DFT results

Calculations on Sc3GaSi [Pm-3m] with DFT (PBE) yield a ρ of 3.153 g/cm^3, a nearest-neighbor distance averaged over all atoms of 2.689 angstrom, a cell length a of 4.967 angstrom and a mean Si-site bond distance (CN = 6) of 2.483 angstrom. With DFT (PBEsol), we obtain for monoclinic ordered Ge0.5Si0.5O2 [P21, monoclinic] ((001) in-plane biaxial strain of +1.5%) (remark: doubtful) a nearest-neighbor distance averaged over all atoms of 1.678 angstrom, a smallest first-neighbour distance of germanium of 1.759 angstrom and a maximum first-shell bond length around germanium of 1.772 angstrom. With DFT (PBE), we obtain for rhombohedral ZnWO3 [R-3c, rhombohedral] a DOS near EF (about ±0.2 eV) of 0.416 states/eV per atom. Calculations on tetragonal Ba2ZrTiO6 [P4/mmm, tetragonal] ([001], [100] shear strain component = +0.75%) with DFT (PBEsol) yield a nearest-neighbor distance averaged over all atoms of 2.177 angstrom, a smallest first-neighbour distance of barium of 2.878 angstrom and a maximum first-shell bond length around barium of 2.900 angstrom. Calculations on In2Ga3As2Sb3 [Cm] with DFT (r2SCAN) (remark: doubtful: so small a gap may close between the k-points) yield a calculated electronic band gap of 0.03 eV. With WC, we obtain for tetragonal GeAl2HfO6 [P4/mmm, tetragonal] an electron effective mass of 0.42 m₀. With DFT (LDA), we obtain for AuAlBr4 [R-3m] a DOS near EF (about ±0.2 eV) of 0.692 states/eV per atom. Calculations on hexagonal WMoS2Te2 [P-6m2, hexagonal] (under uniaxial strain of -4.5% in the [1-100] direction) with rev-vdW-DF2 yield an E_strained − E_unstrained of 24.73 meV/atom and an axial stress under uniaxial loading (tensile positive) of -8.171 GPa. With HSE06@PBE, we obtain for orthorhombic ordered Sn0.5Si0.5O2 [C2221, orthorhombic] a calculated electronic band gap of 4.86 eV. With r²SCAN+rVV10, we obtain for alpha-SnSe [Pnma, orthorhombic] a ρ of 6.015 g/cm^3, a nearest-neighbor distance averaged over all atoms of 2.752 angstrom, a cell length a of 11.59 angstrom, a unit-cell edge length b of 4.127 angstrom, a lattice parameter c of 4.566 angstrom and a shortest distance between tin and a neighbouring atom of 2.752 angstrom. When it is measured, the density is 6.179 g/cm³ and a = 11.497, b = 4.151, c = 4.452 Å (powder XRD, on the paper's own axes). With SevenNet-l3i5 (machine-learned potential), we obtain for RbPF6 [R-3] a frequency of the lowest Γ-point optical mode (negative values denote imaginary frequencies) of 28.57 cm-1. With DFT (PBE), we obtain for Al2O3 [Pnnm] (remark: without LO-TO splitting) a maximum zone-center phonon frequency (no LO-TO splitting) of 1151 cm-1. In experiments on Al2O3 (corundum, R-3c), the highest zone-centre phonon is 751 cm⁻¹ (ceramic, Raman backscattering). With DFT (LDA), we obtain for cubic CsTlCl3 [Fm-3m, cubic] (under uniaxial strain of -1.5% in the [111] direction) a hole effective mass (harmonic mean over directions) of 0.474 m₀, an E_strained − E_unstrained of 0.236 meV/atom and an axial stress under uniaxial loading (tensile positive) of -0.149 GPa. Calculations on TiGa3N4 [Pm-3m] with DFT (PBE) yield a frequency of the lowest Γ-point optical mode (negative values denote imaginary frequencies) of 141.2 cm-1. With DFT (PBE), we obtain for monoclinic AlB2N3 [Cm, monoclinic] (under uniaxial strain of +2% in the [001] direction) (remark: without LO-TO splitting) a maximum zone-center phonon frequency (no LO-TO splitting) of 1272 cm-1. Calculations on tetragonal CuFe2Co2Ni7 [P-4m2, tetragonal] ([110], [001] shear strain component = +1.12%) with DFT (PBEsol) yield a nearest-neighbor distance averaged over all atoms of 2.426 angstrom, a smallest first-neighbour distance of copper of 2.470 angstrom and a maximum first-shell bond length around copper of 2.498 angstrom. Calculations on tetragonal Rb2SnCl6 [P4/mnc, tetragonal] with DFT (PBE) yield a ρ of 2.939 g/cm^3, a nearest-neighbor distance averaged over all atoms of 2.721 angstrom, a cell length a of 7.364 angstrom, a lattice parameter c of 10.47 angstrom and a mean Rb-site bond distance (CN = 8) of 3.638 angstrom. Calculations on tetragonal PbSiGe2 [P-4m2, tetragonal] (under uniaxial strain of -0.5% in the [110] direction) with AM05 (remark: doubtful) yield a DOS near EF (about ±0.2 eV) of 0.097 states/eV per atom. With DFT (r2SCAN), we obtain for tetragonal ordered In0.75Ga0.25Te [I422, tetragonal] (1.5 GPa) a volume per atom of 30.4 Å³ per atom. Calculations on a sheet of BiSbSe3 with DFT (LDA) yield an EA of 5.22 eV. Calculations on delta′-NbN [P63/mmc] (started as NiAs type) with DFT (PBE) yield a DOS near EF (about ±0.2 eV) of 0.317 states/eV per atom, a ⟨vF⟩ of 4.012 10⁵ m/s, a Hill shear modulus of 180.8 GPa, a VRH Young's modulus of 453.1 GPa, an elastic stiffness constant C11 of 462.6 GPa and an elastic stiffness constant C12 of 248.5 GPa. In experiments on NbN (hexagonal epsilon-NbN, P63/mmc), the shear modulus is 200.5 GPa (ceramic, 300 K, ultrasonic interferometry). In experiments on NbN (ε, hexagonal, P63/mmc), the Young's modulus is 480 GPa. Calculations on Ni [Fm-3m] (-2.25% uniaxial strain along [110]) with EAM (force field) yield an E_strained − E_unstrained of 4.230 meV/atom and an axial stress under uniaxial loading (tensile positive) of -5.829 GPa. Calculations on trigonal V2CN [P-3m1, trigonal] (under uniaxial strain of +1% in the [0001] direction) with DFT (PBEsol) yield a cell length a of 2.768 angstrom, a lattice parameter c of 10.59 angstrom, a ρ of 6.046 g/cm^3, a nearest-neighbor distance averaged over all atoms of 2.072 angstrom, a smallest first-neighbour distance of vanadium of 2.064 angstrom and a maximum first-shell bond length around vanadium of 2.083 angstrom. Calculations on rhombohedral HgIn [R-3m, rhombohedral] with DFT (r2SCAN) (remark: doubtful: the k-mesh, or the interpolation on it, may be too coarse; without LO-TO splitting) yield a maximum zone-center phonon frequency (no LO-TO splitting) of 122 cm-1. Calculations on PtGe [P213] with DFT (PBEsol) yield a ρ of 13.84 g/cm^3, a nearest-neighbor distance averaged over all atoms of 2.563 angstrom, a cell length a of 5.046 angstrom and a mean Pt-site bond distance (CN = 13) of 2.944 angstrom. Calculations on Co2NiSi6 [P-3m1] (at 12 GPa) with DFT (LDA) yield a DOS near EF (about ±0.2 eV) of 0.207 states/eV per atom. Calculations on GaBAsP [R3m] (+1.5% uniaxial strain along [1-100]) with DFT (LDA) yield a volume per atom of 16.6 Å³ per atom. With SCAN, we obtain for rock-salt NdS (under uniaxial strain of -1.2% in the [001] direction) a magnetization M of 1.79 μB/atom. Calculations on MnCoB2 [P21/m] with DFT (PBEsol) yield a ρ of 7.156 g/cm^3, a nearest-neighbor distance averaged over all atoms of 1.954 angstrom, a cell length a of 3.976 angstrom, a unit-cell edge length b of 3.011 angstrom, a lattice parameter c of 5.252 angstrom and a conventional unit cell angle β of 90.61 °. With DFT (PBE), we obtain for orthorhombic TiFe3Co2 [Cmmm, orthorhombic] (remark: doubtful) a magnetization M of 1.52 μB/atom. With DFT (r2SCAN), we obtain for tetragonal W5Ge3 [I4/mcm, tetragonal] a DOS near EF (about ±0.4 eV) of 0.552 states/eV per atom. With AM05, we obtain for C15 ZrV2 ((110) in-plane biaxial strain of -1%) a DOS near EF (about ±0.2 eV) of 1.868 states/eV per atom.